Calculated properties

compound	symmetry	system	method	remark	result	lab value
trigonal Li$_{2}$Nb$_{2}$Se$_{3}$S	P3m1	-	TASK	-	mean electron effective mass 0.56 m_e	-
VCu	P4/mmm	on the lattice of VRh	DFT-PBEsol	-	elastic constant C44 101.3 GPa; shear modulus (Hill average) 41.98 GPa; Young's modulus (Hill average) 113.6 GPa; Poisson's ratio (Hill average) 0.353	-
tetragonal YCu$_{2}$Sn$_{2}$	P4/nmm	under biaxial strain of -2% in the (001) plane	r2SCAN+D3(BJ)-ATM	-	volume 19.7 Å³/atom	-
rhombohedral HfTiFe$_{3}$P$_{2}$	R3m	-	DFT-PBEsol	without LO-TO splitting	highest zone-center phonon frequency 360 cm-1	-
tetragonal Mg$_{2}$ZrRu$_{4}$Ge	P4/mmm	-	SOGGA	-	density of states within about 0.2 eV of the Fermi level 0.950 states/eV per atom	-
zinc-blende GaN	F-43m	-	CAM-B3LYP	-	theoretical smallest direct gap 6.080 eV	band gap = 3.3 eV (zincblende, 0 K)
monoclinic ZrTa$_{3}$C$_{4}$	C2/m	-	DFT-PBEsol	-	formation energy -0.76 eV/atom	-
PdAgBr6	C2/m	-	PBEsol+DMFT	-	largest lasting moment of a d shell in the paramagnet 0.029 μB; largest instantaneous moment of a d shell 0.990 μB; mass enhancement of the quasiparticles 1.003	-
monoclinic molybdenum sesquisulfide (Mo$_{2}$S$_{3}$)	P2$_{1}$/m	under biaxial strain of +2.25% in the (001) plane	mBEEF	doubtful: the average over energy may be far from the value at the Fermi level itself, and can even change the other way	density of states within about 0.2 eV of the Fermi level 0.383 states/eV per atom	-
cubic VMnFeSn	F-43m	-	DFT-PBEsol	without LO-TO splitting	highest zone-center phonon frequency 289 cm-1	-
cubic tantalum phosphide (TaP)	Fm-3m	-	DFT-HSE06	-	bulk modulus 203 GPa	TaP (I41md): bulk modulus = 225 GPa (synchrotron XRD in a diamond anvil cell)
tetragonal Rb$_{2}$CdGeSe$_{4}$	I-4	-	DFT-r2SCAN	-	mean electron effective mass 0.33 m_e	-
orthorhombic Mn$_{3}$Pt$_{2}$PdNi$_{2}$	Pmmm	-	DFT-PBEsol	-	density 12.30 g/cm³; mean distance to the nearest neighbour 2.604 Å; lattice constant a 3.573 Å; lattice constant b 3.821 Å; lattice constant c 7.704 Å; mean distance from the Mn site to its 12 nearest neighbours 2.652 Å	-
beta-oxygen	R-3m	under biaxial strain of -2% in the (0001) plane	HSE06+D3	-	theoretical band gap 4.18 eV	-
cubic Li$_{4}$HF$_{3}$	Pm-3m	-	DFT-r2SCAN	doubtful: the differences between the cells may be largely numerical noise or rounding	mean electron effective mass 1.32 m_e	-
Cs3RbS2	P-4m2	-	optB88-vdW	-	theoretical band gap 1.71 eV	-